DFT results

Crystal & Symmetry & Case & Functional & Remark & Result & measured \\
\hline
tetragonal Ag$_2$BaInSn & I-4m2, #119 & - & HSE & - & lowest zone-center optical phonon frequency (negative if imaginary) 50.23 cm-1 & - \\
monoclinic Mg$_2$SeSiTe$_3$ & Cm, #8 & - & SevenNet-0 (machine-learned potential) & doubtful: it relaxed to a cell whose proportions differ from the given one's by over 8% & isotropic shear modulus μ (Hill approximation) 9.25 GPa; polycrystalline Young's modulus (Hill) 24.49 GPa; max. Γ phonon freq. (computed cell) 389.6 cm-1; mixing enthalpy with respect to I-42m Mg$_2$SiSe$_4$ and I-42m Mg$_2$SiTe$_4$ -1.588 meV per atom; Voigt-Reuss-Hill Poisson ratio ν$_{VRH}$ 0.323; longitudinal wave speed c$_L$ in a polycrystal 2.997 km/s & - \\
Li3PO4 & P-3m1 & - & HSE06+D3(BJ) & - & calculated min. direct gap 7.569 eV & Li3PO4 (Pnma): optical gap = 8.16 eV (single crystal, 293 K, optical absorption edge at K = 100 cm-1) \\
rhombohedral CdMgS$_3$Zn & R3m, #160 & - & GGA-PBEsol & without LO-TO splitting & highest optical phonon frequency at Γ 359 cm-1 & - \\
rhombohedral Au$_2$CuSn & R3m, #160 & -1.5% biaxial strain parallel to (10-10), zero out-of-plane strain & GGA-PBEsol & without LO-TO splitting & highest optical phonon frequency at Γ 207 cm-1 & - \\
trigonal F$_2$N$_2$O$_6$Ti & P-3, #147 & - & PBEsol+DMFT & - & largest persistent d-electron local moment in the paramagnet 0.033 Bohr magnetons; largest instantaneous d-shell magnetic moment 1.202 Bohr magnetons & - \\
trigonal C$_2$MoSi & P3m1, #156 & - & MACE-MPA-0 (machine-learned potential) & - & ΔE$_f$ 0.09 eV per atom & - \\
trigonal HfS$_4$Zr & P-3m1, #164 & - & MN12-SX & - & calculated min. direct gap 2.530 eV & - \\
orthorhombic AgCoNi & Imm2, #44 & using the CoNiCu cell parameters & r²SCAN & - & average distance from each atom to its closest neighbor 2.423 Å; ⟨d⟩ from the Ag site to its 12 NNs 2.497 Å & - \\
orthorhombic As$_2$BaCu$_4$ & Cmmm, #65 & - & HSE & - & cell volume per atom 18.9 Å³ per atom & As2BaCu4 (R-3m): volume = 18.09 Å³/atom (diffraction) \\
trigonal Ba$_2$H$_6$Zn & P-3m1, #164 & - & r²SCAN & without LO-TO splitting & highest optical phonon frequency at Γ 1226 cm-1 & - \\
TiSnPtSe6 & P312 & at 6 GPa & optB86b-vdW & - & cell volume per atom 20.9 Å³ per atom & - \\
monoclinic O$_2$Sc & C2/m, #12 & - & GGA-PBEsol & without LO-TO splitting & highest optical phonon frequency at Γ 943 cm-1 & - \\
Hg3CdSeTe3 & Pmm2 & - & PET-MAD-S 1.6+D3(BJ) (machine-learned potential) & - & cell volume per atom 33.3 Å³ per atom & - \\
tetragonal AgPd$_2$Y & P4/mmm, #123 & - & GGA-PBEsol & - & lowest zone-center optical phonon frequency (negative if imaginary) 112.4 cm-1 & - \\
CsAuF4 & Immm & - & HSE & - & calculated band gap E$_g$ 4.55 eV & - \\
orthorhombic GeSc$_2$SiTi$_2$ & Imma, #74 & - & HSE & - & cell volume per atom 18.2 Å³ per atom & - \\
trigonal Ga$_5$InPSb$_5$ & P3m1, #156 & - & GGA-PBEsol & - & cell volume per atom 28.0 Å³ per atom & - \\
SrCaPt3Zn & R3m & -1.5% uniaxial strain along [1-100] & GGA-PBEsol & - & lowest zone-center optical phonon frequency (negative if imaginary) 75.35 cm-1 & - \\
orthorhombic CuKO & Cmcm, #63 & - & r²SCAN & - & cell volume per atom 21.3 Å³ per atom & CuKO (I-4m2): volume = 19.82 Å³/atom (diffraction) \\
monoclinic Cd$_2$PSb$_3$Si$_2$ & C2, #5 & - & r²SCAN & - & cell volume per atom 27.8 Å³ per atom & - \\
tetragonal InLiTiZr & P4mm, #99 & - & MACE-MPA-0 (machine-learned potential) & without LO-TO splitting & highest optical phonon frequency at Γ 386 cm-1 & - \\
SnGe2Si5 & P-42m & +1% uniaxial strain along [001] & WC & doubtful: the gap is so narrow that the bands may be crossed or inverted & calculated band gap E$_g$ 0.13 eV & - \\
orthorhombic In$_2$O$_3$ & Pbcn, #60 & +1.5% [010] uniaxial strain, lateral dimensions fixed & r²SCAN & - & E$_{strain}$ 2.547 meV per atom; uniaxial stress (tension positive) 4.369 GPa & - \\